Within GGA-PBEsol, cubic perovskite CsCdBr₃ is found to have a longitudinal speed of sound in a polycrystal of 3.134 km/s, a transverse speed of sound in a polycrystal of 1.670 km/s and an elastic Debye temperature of 173.2 K.
Within PBE+D3(BJ), cubic KCl [Pm3̄m, no. 221] is found to have a longitudinal speed of sound in a polycrystal of 4.097 km/s, a transverse speed of sound in a polycrystal of 2.309 km/s and an elastic Debye temperature of 256.5 K. As measured, KCl (rock salt, Fm-3m) has a transverse speed of sound of 2.187 km/s (295 K, Hill average from single-crystal elastic constants, ultrasonic pulse). As measured, KCl (sylvite, Fm-3m) has a longitudinal speed of sound of 4.11 km/s (polycrystal, pore-free evaporite rock, mean value) and a Debye temperature of 230 K.
cubic LiZnP [F4̄3m, no. 216] was studied in r²SCAN, where its longitudinal speed of sound in a polycrystal equals 6.258 km/s, its transverse speed of sound in a polycrystal equals 3.924 km/s and its elastic Debye temperature equals 516.1 K.
Within GGA-PBEsol, rhombohedral AlInB₂O₆ [R3̄, no. 148] is found to have a longitudinal speed of sound in a polycrystal of 8.298 km/s, a transverse speed of sound in a polycrystal of 4.604 km/s and an elastic Debye temperature of 729.8 K.
Au was studied in PET-OMat-S (machine-learned potential), where its longitudinal speed of sound in a polycrystal equals 2.722 km/s, its transverse speed of sound in a polycrystal equals 0.389 km/s and its elastic Debye temperature equals 50.62 K. Experimentally, Au (Fm-3m) has a longitudinal speed of sound of 3200 m/s (typical value), a transverse speed of sound of 1200 m/s (293 K, hard-drawn) and a Debye temperature of 165 K (fcc).
monoclinic In₃Al₃Sb₃PAs₂ [Cm, no. 8] was studied in MACE-MPA-0+D3(BJ) (machine-learned potential), where its longitudinal speed of sound in a polycrystal equals 4.294 km/s, its transverse speed of sound in a polycrystal equals 2.165 km/s and its elastic Debye temperature equals 238.9 K.
cubic NaH [Fm3̄m, no. 225] was studied in GGA-PBE, where its longitudinal speed of sound in a polycrystal equals 5.915 km/s, its transverse speed of sound in a polycrystal equals 3.713 km/s and its elastic Debye temperature equals 505.0 K.
monoclinic Al₃In₃Ga₂P₂As₆ [Pm, no. 6] was studied in PET-OMat-S (machine-learned potential), where its longitudinal speed of sound in a polycrystal equals 4.876 km/s, its transverse speed of sound in a polycrystal equals 2.772 km/s and its elastic Debye temperature equals 314.0 K.
rock-salt CdO was studied in GGA-PBEsol, where its longitudinal speed of sound in a polycrystal equals 5.086 km/s, its transverse speed of sound in a polycrystal equals 2.448 km/s and its elastic Debye temperature equals 348.2 K. When CdO (Fm-3m) is measured, the Debye temperature is 255 K (NaCl structure, diffraction, neutral-atom scattering factors, X-ray Debye-Waller factors).
rock-salt SnTe [Fm-3m] was studied in PET-MAD-S 1.6 (machine-learned potential), where its longitudinal speed of sound in a polycrystal equals 3.207 km/s, its transverse speed of sound in a polycrystal equals 1.793 km/s and its elastic Debye temperature equals 186.1 K. When it is measured, the longitudinal speed of sound is 3005 m/s, the transverse speed of sound is 1838 m/s and the Debye temperature is 130 K (calorimetric, specific heat).
B3 AlP was studied in SevenNet-0 (machine-learned potential), where its longitudinal speed of sound in a polycrystal equals 7.415 km/s, its transverse speed of sound in a polycrystal equals 3.645 km/s and its elastic Debye temperature equals 442.8 K. Experimentally, AlP (F-43m) has a Debye temperature of 687 K (300 K).
Within PET-MAD-S 1.6 (machine-learned potential), monoclinic Al₅InPAs₅ [Pm, no. 6] is found to have a longitudinal speed of sound in a polycrystal of 5.494 km/s, a transverse speed of sound in a polycrystal of 3.111 km/s and an elastic Debye temperature of 360.3 K.
Within GGA-PBEsol, tetragonal YLuB₄C₄ [P4/m, no. 83] is found to have a longitudinal speed of sound in a polycrystal of 7.769 km/s, a transverse speed of sound in a polycrystal of 4.668 km/s and an elastic Debye temperature of 720.2 K.
PdNi [P-6m2] was studied in GGA-PBEsol, where its longitudinal speed of sound in a polycrystal equals 5.212 km/s, its transverse speed of sound in a polycrystal equals 2.446 km/s and its elastic Debye temperature equals 350.9 K.
Within r²SCAN, monoclinic Si₃Ge₃N₈ [C2, no. 5] is found to have a longitudinal speed of sound in a polycrystal of 9.461 km/s, a transverse speed of sound in a polycrystal of 5.363 km/s and an elastic Debye temperature of 813.9 K.
Within PET-MAD-S 1.6 (machine-learned potential), B2 AlRu is found to have a longitudinal speed of sound in a polycrystal of 6.546 km/s, a transverse speed of sound in a polycrystal of 3.666 km/s and an elastic Debye temperature of 513.5 K.
Within PET-OMAD-S (machine-learned potential), Ru [Fm-3m] is found to have a longitudinal speed of sound in a polycrystal of 6.913 km/s, a transverse speed of sound in a polycrystal of 4.038 km/s and an elastic Debye temperature of 561.8 K. Experimentally, Ru (hcp, P63/mmc) has a longitudinal speed of sound of 6534 m/s, or 6.534 km/s and a transverse speed of sound of 3740 m/s. Experimentally, Ru (hexagonal, P63/mmc) has a Debye temperature of 600 K.
Within GFN1-xTB (tight binding), cubic Cu₄ICl₃ [P4̄3m, no. 215] is found to have a longitudinal speed of sound in a polycrystal of 4.146 km/s, a transverse speed of sound in a polycrystal of 1.787 km/s and an elastic Debye temperature of 211.7 K.
CoCu2 [I4/mmm] was studied in GGA-PBE, where its longitudinal speed of sound in a polycrystal equals 5.066 km/s, its transverse speed of sound in a polycrystal equals 2.493 km/s and its elastic Debye temperature equals 367.2 K.
normal spinel MgIn₂O₄ was studied in SevenNet-0 (machine-learned potential), where its longitudinal speed of sound in a polycrystal equals 5.839 km/s, its transverse speed of sound in a polycrystal equals 2.955 km/s and its elastic Debye temperature equals 416.3 K.
trigonal Ga₃Al₃AsP₂Sb₃ [P31m, no. 157] was studied in GGA-PBE, where its longitudinal speed of sound in a polycrystal equals 4.960 km/s, its transverse speed of sound in a polycrystal equals 2.865 km/s and its elastic Debye temperature equals 321.4 K.
Within GGA-PBE, rhombohedral Cd₃ZnTe₃Se [R3m, no. 160] is found to have a longitudinal speed of sound in a polycrystal of 3.310 km/s, a transverse speed of sound in a polycrystal of 1.677 km/s and an elastic Debye temperature of 174.8 K.
trigonal BeZn₅O₆ [P31m, no. 157] was studied in GGA-PBE, where its longitudinal speed of sound in a polycrystal equals 6.258 km/s, its transverse speed of sound in a polycrystal equals 3.104 km/s and its elastic Debye temperature equals 462.1 K.
diamond cubic Si [Fd-3m] was studied in GGA-PBEsol, where its longitudinal speed of sound in a polycrystal equals 8.697 km/s, its transverse speed of sound in a polycrystal equals 5.141 km/s and its elastic Debye temperature equals 623.3 K. Experimentally, it has a longitudinal speed of sound of 8429 m/s, a transverse speed of sound of 5.344 km/s (cubic, 0 K) and a Debye temperature of 645 K (compiled low-temperature limit).